Simulation summary

[PBE0] K2Mg(CO3)2 [R-3m, rhombohedral]: elastic constant C33 = 54.9 GPa, elastic constant C44 = 13.1 GPa, elastic constant C66 = 55.3 GPa
[DFT-r2SCAN] Cs2Cd3Te4 [Ibam, orthorhombic]: lattice constant a = 6.808 Å, lattice constant b = 13.270 Å, lattice constant c = 15.718 Å; vs observed: a = 6.667, b = 13.01, c = 15.39 Å (diffraction, on the paper's own axes)
[HSE06+D3] Ir3Ge7-type Mo3Sb7: lattice constant a = 9.390 Å; vs observed: a = 9.568 Å (polycrystal, diffraction)
[SCAN] scheelite ZrGeO4: formation energy = -2.81 eV per atom
[revTPSS] Ruddlesden-Popper Sr2TiO4 [I4/mmm, tetragonal]: lattice constant a = 3.898 Å, lattice constant c = 12.596 Å; vs observed: a = 3.88, c = 12.6 Å (K2NiF4 type, X-ray diffraction)
[revTPSS] rutile IrO2: magnetic moment = 0.00 μB per atom
[revPBE] K2Mo2O7 [P-1] (remark: it relaxed far from the starting structure): lattice constant a = 7.493 Å, lattice constant b = 7.653 Å, lattice constant c = 7.918 Å, cell angle α = 76.03 degrees, cell angle β = 72.04 degrees, cell angle γ = 87.28 degrees
[r²SCAN0] AgBiP2Se6 [R-3, rhombohedral]: lattice constant a = 6.693 Å, lattice constant c = 42.010 Å; vs observed: a = 6.644, c = 39.636 Å (powder X-ray diffraction)